Calculated properties

As measured, CsF (Fm-3m) has an electronic permittivity of 2.16. r2SCAN with spin-orbit coupling, by independent particles and with the shift to HSE06's gap predicts that rocksalt CsF [Fm$\bar{3}$m] (r2SCAN-optimized structure) has an electronic contribution to the dielectric constant of 2.30.
Measurements on LiIO3 (P63) find an electronic permittivity of 3.61 (in the basal plane, measured optical dielectric tensor). PBEsol gives α-LiIO$_3$ (r2SCAN-optimized structure) (remark: on the structure from r²SCAN) an electronic contribution to the dielectric constant of 3.69.